formula & symmetry & system & method & result & experiment \\
\hline
orthorhombic Mo$_{3}$B & Pnma & - & r2SCAN & volume 13.2 Å³/atom & - \\
Mo2MnAl2B2 & Cmmm & - & r2SCAN & formation energy -0.42 eV/atom & - \\
Cs4TlCl6 & P4/mnc & - & r2SCAN+rVV10 & formation energy -1.95 eV/atom & - \\
tetragonal Ag$_{2}$W$_{5}$Mg$_{3}$ & P4/nmm & - & r2SCAN & formation energy -0.06 eV/atom & - \\
monoclinic GaBa$_{2}$F$_{7}$ & C2/c & non-spin-polarized & r2SCAN+U & formation energy -3.74 eV/atom & - \\
trigonal Pd$_{3}$Mn$_{2}$Zr & P-3m1 & - & r2SCAN & shear modulus 67 GPa; Young's modulus 174 GPa & - \\
triclinic TiBiO$_{3}$ & P-1 & - & r2SCAN+U+rVV10 & formation energy -2.43 eV/atom & - \\
tetragonal VHoO$_{4}$ & I4$_{1}$/amd & - & r2SCAN, harmonic & lowest optical phonon at Γ (negative if imaginary) by r2SCAN 93 cm⁻¹; highest phonon at Γ without the LO shift by r2SCAN 921 cm⁻¹; lowest phonon among the waves that double the cell (negative if imaginary) by r2SCAN 53 cm⁻¹; most imaginary phonon (negative, or 0 if there is none) by r2SCAN 0 cm⁻¹; top of the phonon spectrum by r2SCAN 976 cm⁻¹; mean phonon frequency by r2SCAN 387 cm⁻¹ & highest zone-centre phonon 891 cm⁻¹ (Raman) \\